First-principles data

crystal; space group; system; functional; result; experiment
Pd2PtAu; P4/mmm, #123; -; N12; calculated energy gap 0.00 eV; -
LiNbO3-type LiTaO3; -; under 10 GPa; optPBE-vdW; average volume per atom 10.1 A^3/atom; LiTaO3 (R3c) at ambient pressure: volume 10.57 Å³/atom (293 K, diffraction)
ordered Al2Se2.5S0.5; P1, #1; -; r2SCAN meta-GGA; E_form -1.05 eV atom⁻¹; -
CaAgCuSi2; I-4m2; -; HSE06 hybrid DFT; E_form -0.29 eV atom⁻¹; -
PdAuCuIn; P-1, #2; -; PET-MAD-S 1.6 (machine-learned potential); average volume per atom 16.0 A^3/atom; -
scheelite-type PbMoO4; -; -; DD-RSH-CAM; calculated energy gap 4.49 eV; -
Ni3In2Ge; P6/mmm, #191; biaxially strained by -1.6% in the (11-20) plane; DFT (PBEsol); "average DOS within approximately ±0.2 eV of the Fermi level 0.557 states/eV per atom; elastic strain energy 5.214 meV per atom; avg. in-plane stress (+ = tension) -3.236 GPa"; -
TaWRu4Rh2; P4/mmm, #123; -; LAK; average DOS within approximately ±0.2 eV of the Fermi level 0.777 states/eV per atom; -